Calculations on hexagonal AlCu in #191 (-2.4% uniaxial strain along [1-100]) with TM yield a volume of 14.5 A^3/atom. Measurements on unstrained AlCu (C2/m) find a volume of 14.03 Å³/atom (diffraction).
With TPSS, we obtain for trigonal Mg6Te5S in #157 a theoretical energy band gap of 2.58 eV.
With r²SCAN, we obtain for cubic ScHfRuCu in #216 an electron-phonon coupling constant λ of 0.258 and a mean free path of electrons at 300 K of 8.882 nm.
Calculations on orthorhombic Ta2AuAl in #35 with HSE yield a DOS within ~0.2 eV of E_F of 0.347 states/eV per atom and an average band velocity magnitude at E_F of 5.183 10⁵ m/s.
Calculations on orthorhombic Cs3Na3H4F2 in #38 with SevenNet-l3i5 (machine-learned potential) (remark: doubtful: the cell and its end members may not have kept one structure) yield a mixing enthalpy with respect to I4/mmm Cs3H2F and I4/mmm Na3H2F of 136.2 meV atom⁻¹.
With r²SCAN, we obtain for trigonal CaMg5As4 in #164 (-4.5% biaxial strain in the (10-10) plane) a theoretical E_g (direct) of 1.876 eV.
Calculations on monoclinic LiVF6 in #12 (+2.4% uniaxial strain along [001]) with LDA (VWN) yield a theoretical E_g (direct) of 3.063 eV.
Calculations on cubic Na4Ca4As3P in #215 with HLE16 yield a theoretical energy band gap of 2.79 eV.
Calculations on rhombohedral Pb3MgSe2Te2 in #160 (+2% biaxial strain in the (10-10) plane, other dimensions held) with DSH+SOC yield a theoretical energy band gap of 0.54 eV.
Calculations on ZnGa2Te4 in P-42m with r2SCAN50 yield a theoretical energy band gap of 3.62 eV. Experiment gives ZnGa2Te4 (defect chalcopyrite, I-4) a band gap of 1.35 eV (298 K, structure assignment uncertain).
With vdW-DF3-opt1, we obtain for trigonal Ba3HfSn2O9 in #164 a volume of 14.3 A^3/atom.
Calculations on Hf2NbC2N in I4mm (on the lattice of Hf2ZrC2N) with EV93 yield a ρ × λ parallel to the c axis of 17.98 10⁻¹⁶ Ω m².
Calculations on rhombohedral In4P3Sb in #160 with HSE yield a formation energy from the elements of -0.26 eV/atom.
Calculations on trigonal KIrTe2 in #164 with optB88-vdW yield a lowest ω_opt(Γ) (< 0 if imaginary) of 91.49 cm-1.
With GGA-PBEsol, we obtain for trigonal RbCdSbF6 in #149 (remark: doubtful) an average electron effective mass of 1.09 m₀.
With r²SCAN, we obtain for cubic KSrRhH6 in #216 (+1% biaxial strain in the (110) plane) a lowest ω_opt(Γ) (< 0 if imaginary) of 115.6 cm-1, an orientationally averaged electronic relative permittivity ε_r,∞ of 3.372 and a direction-averaged n(0) of 1.836.